Computed values

MgO2 in Pa-3 by SevenNet-0 (machine-learned potential) -> volume 9.8 Å³ per atom
Pd2AuCu3 in P4/mmm by r2SCAN -> density of states within about 0.2 eV of the Fermi level 0.259 states/eV per atom
RuNi4Al5 in P4/mmm by MACE-MPA-0 (machine-learned potential) (remark: without LO-TO splitting) -> highest zone-center phonon 354 cm⁻¹
Hg2OTe in I-42d by HSE06 -> lowest optical phonon at the zone centre (negative if imaginary) 21.10 cm⁻¹
Ba2LuTaO6 in Fm-3m by HSE06 -> volume 14.7 Å³ per atom
GaAl5P5As in Cm, +1% biaxial strain in the (001) plane by WC -> theoretical smallest direct gap 1.735 eV
Al5As4Sb in I-4 by PBEsol -> static dielectric constant 12.1
LaNiO3 in R-3c by LDA -> density of states within about 0.4 eV of the Fermi level 0.447 states/eV per atom, largest spin moment on one atom 0.000 μB
ZrSi in F-43m by WC -> formation energy 0.47 eV per atom; vs expt.: ZrSi (FeB type, Pnma): formation enthalpy = -37 kcal/mol (298 K)
Ni2CuIn3 in P-3m1 by mBEEF -> density of states within about 0.2 eV of the Fermi level 0.303 states/eV per atom
HfZrO4 in C2/m, on the lattice of HfTiO4 by r2SCAN -> mean distance to the nearest neighbour 1.989 Å, mean distance from the Zr site to its 6 nearest neighbours 2.030 Å
Al3BN2P2 in P-4m2, at 12 GPa by r2SCAN -> volume 12.0 Å³ per atom
Cd2Zn3S5 in I-4m2 by MACE-MPA-0 (machine-learned potential) -> volume 22.5 Å³ per atom
ZrPb3O8 in C222 by r2SCAN (remark: doubtful) -> hole mass (harmonic mean over directions) 2.069 m_e
CaYC4 in Cmmm, +3% uniaxial strain along [001] by LDA -> density of states within about 0.2 eV of the Fermi level 0.162 states/eV per atom
SrZrPt2Zn2 in P-3m1 by r2SCAN -> phonon-limited resistivity at 300 K 37.3 μΩ cm
Pd3Al2 in I4/mmm by SCAN+rVV10 -> formation energy -0.97 eV per atom
MnTe in P4_2/mnm by SevenNet-0 (machine-learned potential) (remark: not the ground state) -> volume 33.6 Å³ per atom; vs expt.: MnTe (P63/mmc): volume = 25.25 Å³/atom (diffraction)
GaAl3P2Bi2 in R3m, +1.5% biaxial strain in the (0001) plane by SG4 -> volume 26.0 Å³ per atom
Bi4SeTe5 in R-3m, +1.6% uniaxial strain along [1-100], other dimensions held by r2SCAN+rVV10 -> mean distance to the nearest neighbour 3.083 Å, shortest distance from Se to its first shell of neighbours 3.108 Å, longest distance from Se to its first shell of neighbours 3.123 Å
La4Pt2Zn3Ag3 in Fmm2 by r2SCAN (remark: without LO-TO splitting) -> highest zone-center phonon 189 cm⁻¹
CaMo2O4 in I4_1/amd by r2SCAN -> lattice constant a 6.848 Å, lattice constant c 7.174 Å, density 5.844 g/cm³, mean distance to the nearest neighbour 2.147 Å
Ga4AlN5 in I-4 by r2SCAN -> hole mass (harmonic mean over directions) 0.457 m_e
YScIn2N4 in P4mm by PET-OMAD-S (machine-learned potential) -> bulk modulus 167 GPa
RhBr3 in C2/m by r2SCAN+SOC -> theoretical smallest direct gap 1.538 eV
GeSi5 in I-4m2, at 3 GPa by r2SCAN -> volume 19.9 Å³ per atom
ScAl2B2N5 in Imm2 by PET-OMat-S (machine-learned potential) -> shear modulus (Hill average) 87.81 GPa, Young's modulus (Hill average) 231.8 GPa, Poisson's ratio (Hill average) 0.320, longitudinal speed of sound in a polycrystal 9.832 km/s, transverse speed of sound in a polycrystal 5.062 km/s, elastic Debye temperature 804.4 K
chalcopyrite CuAlS2 in I-42d, -3% biaxial strain in the (110) plane by PET-OMAD-S (machine-learned potential) -> lowest optical phonon at the zone centre (negative if imaginary) 65.90 cm⁻¹
Ga2Al3P4As in Imm2, -1.2% biaxial strain in the (010) plane by r2SCAN -> lattice constant a 3.849 Å, lattice constant b 3.924 Å, lattice constant c 27.19 Å, density 3.390 g/cm³, mean distance to the nearest neighbour 2.361 Å, shortest distance from As to its first shell of neighbours 2.412 Å
YMo5 in P4/mmm by PBEsol -> phonon-limited resistivity at 300 K 14.2 μΩ cm
Rb2KTlI4 in P2/m by PBEsol (remark: doubtful) -> hole mass (harmonic mean over directions) 1.544 m_e
AgAuZnSiSe4 in I-4 by r2SCAN -> formation energy -0.36 eV per atom